Simulation summary

InCl in Cmcm | DFT-PBEsol | first-shell In bond distance (max.): 3.361 angstrom
FeCoB in Ima2 | MACE-MPA-0 (machine-learned potential) | K_0: 239 GPa
Mg2LuTaO6 in P4/mmm | SevenNet-l3i5 (machine-learned potential) | average volume per atom: 13.5 Å³/atom
GaSe, ultrathin sheet | DFT-HSE06 | computed min. direct gap: 3.166 eV
Ba2NiZn2F10 in C2/m | DFT-r2SCAN | total magnetic moment per atom: 0.00 μ_B/atom
ordered In0.2Ga0.8P in R3m | DFT-PBE | harmonic mean of the directional hole effective masses: 0.234 m₀
PbGeSi4N8 in I-4 | DFT-PBE | electron effective mass: 0.36 m₀
InGa3Se3S in P3m1, +2% biaxial strain in the (0001) plane | HSE06@PBE | computed bandgap energy: 0.89 eV
LiBiCl4 in C2/m | PET-MAD-S 1.6+D3(BJ) (machine-learned potential) | ΔH_f: -1.49 eV atom⁻¹
alpha-NaOH, +3% biaxial strain in the (001) plane | DFT-r2SCAN | relative change in the (001) interplanar spacing: -1.006 %
YAl3O6 in R3, -1.2% uniaxial strain along [0001] | DFT (LDA) | computed min. direct gap: 5.086 eV
KNaBr3 in R-3c | revPBE+D3(BJ) | computed bandgap energy: 0.00 eV
LiMnS2 in R-3m, -2.25% biaxial strain in the (10-10) plane | DFT-PBE (remark: not the ground state) | near-Fermi-level density of states (DOS, window half-width ≈ 0.2 eV): 0.443 states/eV per atom | Fermi-surface average of v_F: 3.173 10⁵ m/s | near-E_F spin polarization: 76.65 % | maximum atom-resolved spin moment: 3.628 Bohr magnetons | total energy per atom referenced to zero strain: 5.795 meV per atom | half-trace of the in-plane stress tensor (compression negative): -1.960 GPa
MgCuZnO3 in P3m1, on the lattice of MgCdZnO3 | DFT-PBEsol | mean nearest-neighbour (NN) spacing: 2.025 angstrom | average nearest-neighbor distance at the 4-coordinate Cu site: 2.042 angstrom
GeSi3C4 in P3m1, +1.5% uniaxial strain along [0001] | WC | electron effective mass: 0.35 m₀
Cr2GaAs in P21, +6.75% shear strain between [100] and [010] | PET-OMat-S (machine-learned potential) | total energy per atom referenced to zero strain: 15.97 meV per atom | σ_shear: 5.144 GPa
HfNCl in R-3m | optB88-vdW | harmonic mean of the directional hole effective masses: 0.987 m₀
Mg2ZnO3 in P-3m1 | r²SCAN+D4 | computed min. direct gap: 3.841 eV
Ni2As2VO8 in P21/c | DFT-r2SCAN | maximum atom-resolved spin moment: 2.590 Bohr magnetons
Li6PAs in P-6m2 | optB86b-vdW | harmonic mean of the directional hole effective masses: 0.541 m₀
KCu2AuO2 in Imm2 | MACE-MPA-0 (machine-learned potential) (remark: without LO-TO splitting) | ω_max(Γ): 650 cm^-1
cubic NaTaO3 | DFT-PBEsol | average volume per atom: 12.3 Å³/atom; vs lab value: volume = 12.15 Å³/atom (diffraction)
SiGe2 in P3m1 | DFT-PBEsol | ΔH_f: 0.01 eV atom⁻¹
InGa2As2Sb in Imm2 | DFT-PBEsol | ΔH_f: -0.18 eV atom⁻¹
TiSiO4 in Cmmm | PET-OMat-S+D3(BJ) (machine-learned potential) (remark: without LO-TO splitting) | ω_max(Γ): 851 cm^-1
LiGaS2 in P3m1 | DFT-PBE | average volume per atom: 20.6 Å³/atom; vs lab value: LiGaS2 (Pna21): volume = 20.01 Å³/atom (diffraction)
Fe5ZnO8 in F-43m, +1% uniaxial strain along [111], other dimensions held | DFT-PBEsol (remark: not the ground state) | total magnetic moment per atom: 0.57 μ_B/atom; vs lab value: unstrained Zn0.5Fe2.5O4 (alloy, spinel, Fd-3m): saturation moment per atom = 0.829 μB
La3YAl4O12 in Im-3m, at 3 GPa | DFT-PBE | computed min. direct gap: 3.462 eV
h-BN in P63/mmc, at 4 GPa | GW (G0W0 from LDA) | computed min. direct gap: 4.526 eV; vs lab value: BN (hexagonal (layered), P63/mmc): smallest direct gap = 6.42 eV (film, 300 K, photocurrent excitation spectroscopy)
CaTi2GeO6 in Fm-3m, at 3 GPa | DFT-PBEsol | frequency of the lowest Γ-point optical mode (negative values denote imaginary frequencies): -237.2 cm^-1
RhAl in P63/mmc | DFT-PBE | computed bandgap energy: 0.00 eV
ordered InP0.5As0.25Sb0.25 in Cm | DFT-PBEsol | ΔH_f: -0.13 eV atom⁻¹